DFT results

Crystal	Space group	Case	Functional	Remark	Result	experiment
CsFeSe2	C2/c, No. 15	-	r2SCAN+rVV10	-	ρ 4.67 g/cc; E_coh per atom 3.61 eV per atom	-
Li3LaSb2	P-3m1, No. 164	-	GGA-PBE	-	atomic volume 23.2 Å³ per atom	-
CsKFe4O7	P63mc, No. 186	-	HSE	-	atomic volume 15.6 Å³ per atom	-
Li2IrSb	P4/nmm, No. 129	-	r²SCAN	-	enthalpy of formation -0.39 eV per atom	-
MgOsO4	Cmmm, No. 65	-	r²SCAN	-	enthalpy of formation -1.73 eV per atom	-
MnCoP	P-62m, No. 189	-	GGA-PBE	-	atomic volume 11.3 Å³ per atom	MnCoP (Pnma): volume = 11.64 Å³/atom (diffraction)
SrH3BO4	Cc, No. 9	-	r2SCAN+rVV10	-	magnetic moment 0.00 Bohr magnetons per atom	-
Al3BO6	P21, No. 4	-	r²SCAN	-	ρ 3.78 g/cc; energy relative to competing phases 34 meV per atom; E_coh per atom 6.51 eV per atom	-
VNiRu3Be3	R-3m, No. 166	-	r²SCAN	-	magnetic moment 0.00 Bohr magnetons per atom	-
AgZnF5	C2/c, No. 15	-	r²SCAN	-	calculated min. direct gap 0.83 eV	-
KTaSe3	P21/c	-	r²SCAN	-	ρ 5.29 g/cc; energy relative to competing phases -17 meV per atom; E_coh per atom 4.39 eV per atom	-
K2W4O13	Fmm2, No. 42	-	r2SCAN+U	-	ρ 6.87 g/cc; energy relative to competing phases 75 meV per atom	-
FeAlF5	Immm, No. 71	-	r2SCAN+U	-	largest atom-resolved magnetic moment 3.42 Bohr magnetons; μ_0M 0.00 T; energy of the lowest non-ferromagnetic order relative to the ferromagnetic state -1 meV per magnetic atom	-
RbBaVSe4	P21/m, No. 11	-	GGA-PBE	-	ρ 4.11 g/cc; energy relative to competing phases -74 meV per atom; E_coh per atom 3.92 eV per atom	-
BeAl2S4	I-42m, No. 121	-	GGA-PBE	-	calculated energy gap 3.04 eV	-
CsAsF6	R-3, No. 148	-	HSE	-	calculated energy gap 8.41 eV	-
SiS2	I4122, No. 98	-	HSE06+D3	-	magnetic moment 0.00 Bohr magnetons per atom	-
ZrGeTe	P4/nmm, No. 129	-	GGA-PBE	-	ρ 6.90 g/cc; energy relative to competing phases -46 meV per atom; E_coh per atom 4.91 eV per atom; total density of states (TDOS) at E_F 0.20 per eV per atom	density = 7.66 g/cm³ (tetragonal, X-ray density)
KV2O3	Cm	-	r2SCAN+U	-	ρ 4.49 g/cc	-
2H-CdI2	P-3m1, No. 164	-	HSE	-	calculated min. direct gap 3.65 eV	CdI2 (P63mc): smallest direct gap = 3.8 eV (at an unstated temperature, by optical reflectivity, on a single crystal)
UPt3B2	P6/mmm, No. 191	-	GGA-PBE	-	magnetic moment 0.52 Bohr magnetons per atom	-
EuNi2As2	I4/mmm	-	r²SCAN	-	atomic volume 16.9 Å³ per atom	-
CsEu2Nb3O10	P4/mmm	-	r²SCAN	the magnetic order is undecided	magnetic moment 0.85 Bohr magnetons per atom	-
FeGeAs2	I-42d, No. 122	-	r²SCAN	-	ρ 5.21 g/cc	-
Cs7(TeO3)2I3	P-3	-	r²SCAN	-	magnetic moment 0.00 Bohr magnetons per atom	-
KAgF2	Fd-3m, No. 227	-	r2SCAN+rVV10	-	enthalpy of formation -2.03 eV per atom	-
BeF2	I4132, No. 214	-	r²SCAN	-	magnetic moment 0.00 Bohr magnetons per atom	-
FeAu(CN)3	P21/m, No. 11	double counting: following, kelvin: 600	PBEsol+DMFT at 600 K	-	magnetic-ion contribution to the states at the poorer edge of the DMFT gap (0 if there is no gap or a wide band sets it) 19 %	-
ReCo	Pmma	-	r²SCAN	-	atomic volume 12.4 Å³ per atom	-
LuOCl	Pmmn, No. 59	-	r2SCAN+rVV10	-	ρ 6.08 g/cc; energy relative to competing phases 74 meV per atom; E_coh per atom 6.25 eV per atom	-
chalcopyrite ZnGeAs2	I-42d	-	r2SCAN+rVV10	-	shear modulus μ 44 GPa; modulus of elasticity in tension 110 GPa	-
Li2Mn5F12	C2/m	-	GGA-PBE	-	atomic volume 13.4 Å³ per atom	-